We ran PBEsol on Rb3Cd2Cl7 [I4/mmm] and found that its ΔE$_f$ is -1.60 eV per atom.
We ran vdW-DF-cx on monoclinic Cd$_2$Ge$_2$AsP$_3$ [C2] (+2% uniaxial strain along [100]) and found that its cell volume per atom is 23.6 Å³ per atom.
We ran PBEsol on trigonal Li$_2$HfP$_2$ [P$\bar{3}$m1] and found that its bulk modulus is 71 GPa.
We ran HSE06 on trigonal MgGeSe$_2$ [P$\bar{3}$m1] and found that its electron band mass is 0.17 m0.
When tetragonal CaFeMnP$_2$ [I$\bar{4}$m2] is calculated with r2SCAN (remark: without LO-TO splitting), the highest phonon wavenumber at q = 0 (without LO–TO splitting) is 436 1/cm.
When Sn3Pb3Si2 [P3m1] (+1% biaxial strain in the (0001) plane, other dimensions held) is calculated with PBEsol, the lowest optical phonon frequency at Γ (imaginary shown as negative) is 18.88 1/cm.
When AlAsO4 [F-43m] is calculated with B1WC, the lowest optical phonon frequency at Γ (imaginary shown as negative) is -105.1 1/cm.
When trigonal LaHfNbO$_6$ [P$\bar{3}$1c] (+0.5% biaxial strain in the (0001) plane) is calculated with PBEsol (remark: without LO-TO splitting), the highest phonon wavenumber at q = 0 (without LO–TO splitting) is 704 1/cm.
When tetragonal ZrPt$_2$Zn [P4/mmm] is calculated with HSE12s, the lowest optical phonon frequency at Γ (imaginary shown as negative) is 67.18 1/cm.
When Cs2AuAs [Cmcm] is calculated with TASK, the electron band mass is 0.43 m0.
When rutile SnO$_2$ [P4$_2$/mnm] is calculated with r2SCAN, the computed energy gap is 1.73 eV. As measured, it has a band gap of 3.6 eV (300 K, optical).
We ran r2SCAN on tetragonal CoAuSn$_4$ [P4/mmm] and found that its density of states within about 0.2 eV of the Fermi energy is 0.436 states/eV per atom.
We ran HSE12s+SOC on tetragonal ordered W$_{2.5}$Mo$_{0.5}$Si [P$\bar{4}$m2] (on the lattice of V5MoSi2) and found that its computed energy gap is 0.00 eV.
When cubic ZrPt$_7$ [Fm$\bar{3}$m] is calculated with MACE-MPA-0 (machine-learned potential), the bulk modulus is 231 GPa.
When YNbO4 [P2/c] is calculated with PBEsol, the lowest optical phonon frequency at Γ (imaginary shown as negative) is 142.7 1/cm, the mean high-frequency relative permittivity is 4.983 and the direction-averaged n(0) is 2.232.
When cubic ordered Sr$_{0.25}$Ca$_{0.75}$O [Pm$\bar{3}$m] (+3% biaxial strain in the (001) plane) is calculated with r2SCAN+D3(BJ)-ATM, the computed E$_g$^dir is 3.658 eV.
When orthorhombic WTiO$_4$ [Imm2] is calculated with SCAN+rVV10 (remark: doubtful: it includes the strain energy of another functional's geometry), the ΔE$_f$ is -2.46 eV per atom.
We ran HSE06 on monoclinic BeCdZnS$_3$ [Cm] and found that its computed energy gap is 3.16 eV.
We ran PBEsol on cubic TiRhAs [F$\bar{4}$3m] and found that its direction-averaged n(0) is 4.309 and its birefringence (n$_e$ − n$_o$) is 0.000.
When triclinic NaAgIn$_2$Se$_3$Te [P1] is calculated with HSE06, the cell volume per atom is 31.0 Å³ per atom.
We ran SCAN on PtIr [Pmmn] and found that its density of states within about 0.2 eV of the Fermi energy is 0.949 states/eV per atom and its mean Fermi speed is 4.599 10⁵ m/s.
We ran r2SCAN+D3(BJ) on trigonal InGa$_3$Te$_3$S [P3m1] (at 0.5 GPa) and found that its lowest optical phonon frequency at Γ (imaginary shown as negative) is 19.47 1/cm.
When Ti7MnGe4 [C2/m] (+1.6% biaxial strain in the (001) plane, other dimensions held) is calculated with OFR2, the computed energy gap is 0.00 eV.
When monoclinic Ca$_4$YScS$_6$ [C2/m] is calculated with HSE06, the ΔE$_f$ is -2.21 eV per atom.
When monoclinic Sr$_2$MnZnO$_2$S$_2$ [Cm] is calculated with r2SCAN+rVV10, the magnetization M is 0.00 μB/atom.
When monoclinic Rb$_2$TiF$_4$Cl$_2$ [C2/m] is calculated with HSE06+BSE, the exciton binding energy (lowest direct state) is 2.615 eV and the energy of the first bright exciton is 2.843 eV.
We ran LDA+U on tetragonal CaCo$_2$Ge$_2$ [I4/mmm] and found that its cell volume per atom is 15.3 Å³ per atom.
When AsCuGaZn$_{4}$ [P4/mmm] is calculated with r2SCAN, the ΔE$_f$ is 0.04 eV per atom.
When rhombohedral MgHg$_6$Te$_7$ [R3m] is calculated with rev-vdW-DF2 (remark: doubtful: it includes the strain energy of another functional's geometry), the ΔE$_f$ is -0.19 eV per atom.
We ran MGGAC on hexagonal ZrS$_2$ [P6$_3$mc] (+3% uniaxial strain along [11-20], other dimensions held) and found that its computed E$_g$^dir is 2.059 eV.
We ran r2SCAN on monoclinic TlLiZn$_3$O$_4$ [Cm] (remark: without LO-TO splitting) and found that its highest phonon wavenumber at q = 0 (without LO–TO splitting) is 609 1/cm.
We ran MACE-MPA-0 (machine-learned potential) on MgNi2AuN [P4/mmm] and found that its cell volume per atom is 12.3 Å³ per atom.